{"formula": "rhombohedral NaSr2Zr2Zn8", "sg": "No. 160", "xc": "r2SCAN+rVV10", "shear modulus [GPa]": 25, "Young's modulus [GPa]": 61}
{"formula": "monoclinic Zn5In2Sn5N12(120)", "sg": "No. 7", "xc": "r2SCAN+rVV10", "remark": "may be polar", "surface energy [J/m2]": 1.70}
{"formula": "tetragonal RbCdBrCl2(001)", "sg": "No. 127", "xc": "r2SCAN+rVV10", "surface energy [J/m2]": 0.30}
{"formula": "Li3BiZn2O6", "sg": "Fddd", "xc": "r2SCAN+rVV10", "shear modulus [GPa]": 62, "Young's modulus [GPa]": 157}
{"formula": "rhombohedral ZnNiF6(01-12)", "sg": "No. 148", "xc": "HSE06, as a correction to r2SCAN+rVV10", "ionisation energy by HSE06 [eV]": 11.61, "electron affinity by HSE06 [eV]": 7.89}
{"formula": "MgSeO4", "sg": "Cmcm", "xc": "DFT (r2SCAN)", "bulk modulus [GPa]": 68}
{"formula": "rhombohedral Lu2CuAl3(11-23)", "sg": "No. 166", "xc": "DFT (r2SCAN)", "work function [eV]": 3.74}
{"formula": "rhombohedral Cu7InAl6O14(12-32)", "sg": "No. 148", "xc": "DFT (r2SCAN)", "ionization energy [eV]": 4.70}
{"formula": "tetragonal silicon monophosphide", "sg": "No. 83", "xc": "DFT (r2SCAN)", "volume [Å³/atom]": 25.1, "measured": "SiP (Cmc21): volume 20.64 Å³/atom (293 K, diffraction)"}
{"formula": "orthorhombic cadmium silicon diphosphide", "sg": "No. 33", "xc": "DFT (r2SCAN)", "shear modulus [GPa]": 42, "Young's modulus [GPa]": 107}
{"formula": "BiNb2S4", "sg": "R-3m", "case": "(0001) surface", "xc": "optB88-vdW", "work function [eV]": 6.10}
{"formula": "monoclinic trirhenium nonachloride(10-1)", "sg": "No. 11", "case": "slab: large", "xc": "the study of adsorption in HSE06+D4 (starting from r2SCAN+rVV10's structures)", "adsorption energy of CO by HSE06+D4 [eV]": -0.33}
{"formula": "monoclinic Mg3N6Te2", "sg": "No. 12", "xc": "r2SCAN+rVV10", "volume [Å³/atom]": 11.4}
{"formula": "monoclinic GeSb8Te", "sg": "No. 8", "xc": "r2SCAN+D4", "calculated band gap [eV]": 0.00}
{"formula": "NiAs-type magnesium monosulfide", "xc": "hybrid DFT (HSE06)", "calculated band gap [eV]": 4.47}
{"formula": "monoclinic Pt4Ge2SiB(10-1)", "sg": "No. 4", "xc": "DFT (PBEsol)", "surface energy [J/m2]": 1.11}
{"formula": "cubic Nb3Ru", "sg": "No. 225", "xc": "BEEF-vdW", "density [g/cm³]": 9.33, "energy above competing phases [meV/atom]": 11, "states at Fermi level [per eV per atom]": 0.60}
{"formula": "monoclinic Sc3Hf4N8", "sg": "No. 12", "xc": "DFT (r2SCAN)", "bulk modulus [GPa]": 221}
{"formula": "cubic Li2NiGe", "sg": "No. 216", "xc": "DFT (r2SCAN)", "volume [Å³/atom]": 12.1}
{"formula": "hexagonal MnRhP(20-21)", "sg": "No. 189", "case": "alternative slab cut", "xc": "DFT (r2SCAN)", "surface energy [J/m2]": 1.41}
{"formula": "orthorhombic tungsten monophosphide(101)", "case": "slab: large", "xc": "DFT (r2SCAN)", "adsorption energy of O by r2SCAN [eV]": -0.99}
{"formula": "Zr4Ta4N11", "sg": "C2/m", "xc": "DFT (r2SCAN)", "net magnetic moment [μB/atom]": 0.00}
{"formula": "hexagonal WTc3C2", "sg": "No. 194", "xc": "DFT (r2SCAN)", "formation energy [eV/atom]": -0.06}
{"formula": "tetragonal Tl4CaTe3", "sg": "No. 140", "xc": "r2SCAN+rVV10", "bulk modulus [GPa]": 33}